NaLuRuH6 (F-43m), neutral Lu vacancy, 36-atom cell by HSE -> calculated widest DOS gap near the Fermi level E_F 1.367 eV, calculated ε(lowest unoccupied) − ε(highest occupied) 0.662 eV, total spin moment per cell 3 Bohr magnetons, largest local magnetic moment (spin contribution) 0.640 Bohr magnetons
beta-Y2NCl3, iodine substituting for chlorine (site 2 of 3), 1 in every 18 substituted by HSE -> calculated widest DOS gap near the Fermi level E_F 3.119 eV, calculated ε(lowest unoccupied) − ε(highest occupied) 3.119 eV
In2Al3P4Sb (Cm), neutral phosphorus self-interstitial, 30-atom simulation cell by r²SCAN -> calculated widest DOS gap near the Fermi level E_F 0.759 eV, calculated ε(lowest unoccupied) − ε(highest occupied) 0.401 eV
NaH2S2O4 (C2) by HSE -> calculated widest DOS gap near the Fermi level E_F 5.224 eV, calculated ε(lowest unoccupied) − ε(highest occupied) 5.224 eV
Ruddlesden-Popper Sr2TiO4 (I4/mmm) by HSE -> calculated widest DOS gap near the Fermi level E_F 3.520 eV, calculated ε(lowest unoccupied) − ε(highest occupied) 3.520 eV; vs measured: band gap 3.5 eV (powder, UV-Vis against BaSO4)
InGa3Al2N6 (P31m), neutral antisite indium on the gallium sublattice, 36-atom simulation cell by DD-r²SCANH -> calculated widest DOS gap near the Fermi level E_F 3.862 eV, calculated ε(lowest unoccupied) − ε(highest occupied) 3.862 eV
SrBi2O4 (C2/m), yttrium substituting for strontium, 1 in every 4 substituted by r²SCAN+D3(BJ)-ATM -> calculated widest DOS gap near the Fermi level E_F 2.753 eV, calculated ε(lowest unoccupied) − ε(highest occupied) 0.000 eV
AgBC4N4 (P-43m) by LDA -> calculated widest DOS gap near the Fermi level E_F 4.330 eV, calculated ε(lowest unoccupied) − ε(highest occupied) 4.330 eV
Ag2CdSiSe2Te2 (C2), zinc substituting for silver, 25% Zn doping by HSE -> calculated widest DOS gap near the Fermi level E_F 0.808 eV, calculated ε(lowest unoccupied) − ε(highest occupied) 0.000 eV
YSc4In3N8 (P2/m), Ca substituting for Sc (site 2 of 2), 1 in 12 by BEEF-vdW -> calculated widest DOS gap near the Fermi level E_F 1.290 eV, calculated ε(lowest unoccupied) − ε(highest occupied) 0.000 eV
zinc-blende lithium chloride, zinc substituting for lithium, 1 in every 27 substituted by r²SCAN -> calculated widest DOS gap near the Fermi level E_F 4.082 eV, calculated ε(lowest unoccupied) − ε(highest occupied) 0.828 eV; vs measured: undoped LiCl (NaCl structure, Fm-3m): band gap 9.4 eV
K3Na3Pt3SbTe5 (Cm), dopants close together by HSE -> calculated widest DOS gap near the Fermi level E_F 0.935 eV, calculated ε(lowest unoccupied) − ε(highest occupied) 0.935 eV
In4Ga4SeTe7 (Pm) by HSE06+D3(BJ) -> calculated widest DOS gap near the Fermi level E_F 0.956 eV, calculated ε(lowest unoccupied) − ε(highest occupied) 0.956 eV
Tl2ZrBr6 (R-3) by GW (G0W0@r²SCAN) -> calculated widest DOS gap near the Fermi level E_F 4.258 eV, calculated ε(lowest unoccupied) − ε(highest occupied) 4.258 eV
WMo3Se8 (Imm2), neutral W-on-Mo antisite (site 1 of 2), 24-atom cell by DD-r²SCANH -> calculated widest DOS gap near the Fermi level E_F 1.384 eV, calculated ε(lowest unoccupied) − ε(highest occupied) 1.384 eV
Ga2Al5As7 (Imm2), neutral oxygen interstitial, 28-atom simulation cell by HISS -> calculated widest DOS gap near the Fermi level E_F 2.325 eV, calculated ε(lowest unoccupied) − ε(highest occupied) 2.325 eV